When Ru₆NbTi in #123 is calculated with PET-MAD-S 1.6 (machine-learned potential), the K_0 is 233 GPa.
We ran DFT (r2SCAN) on AgK₃Te in #176 and found that its crystal density is 2.959 g/cm^3, its ⟨d_NN⟩ is 3.236 Å, its a-axis lattice constant is 9.315 Å, its lattice parameter c is 5.269 Å and its average K-site bond length (4 nearest neighbors) is 3.543 Å.
When Al₂GaInN₄ in #111 (+2% biaxial strain in the (001) plane, other dimensions held) is calculated with PBEsol+D3(BJ), the energy difference ΔE with respect to the unstrained lattice is 10.79 meV/atom and the mean in-plane normal stress in the tension-positive convention is 7.642 GPa.
When Lu4Al3N7 in R3m is calculated with PET-OMat-S (machine-learned potential), the arithmetic mean of the Voigt and Reuss shear moduli is 116.7 GPa, the aggregate Young's modulus Y (VRH) is 291.9 GPa, the C11 is 363.4 GPa, the C12 is 135.9 GPa, the C13 is 79.55 GPa and the C33 is 434.5 GPa.
We ran DFT (PBEsol) on AlAgS₂ in #166 and found that its calculated E_g^dir is 2.168 eV. Experimentally, AlAgS2 (I-42d) has a band gap of 3.13 eV (single crystal, room-temperature gap).
We ran DFT (PBEsol) on AlSiCN in #156 (+2.4% biaxial strain in the (0001) plane, other dimensions held) (remark: without LO-TO splitting) and found that its top zone-centre optical mode is 739 cm^-1.
When InGa2AlAsSb3 in Cm is calculated with DFT (LDA), the average volume per atom is 27.8 Å³ per atom.
When GaMg₃La₄ in #166 (-1.5% uniaxial strain along [1-100]) is calculated with DFT (r2SCAN), the average transverse strain is 0.383 %.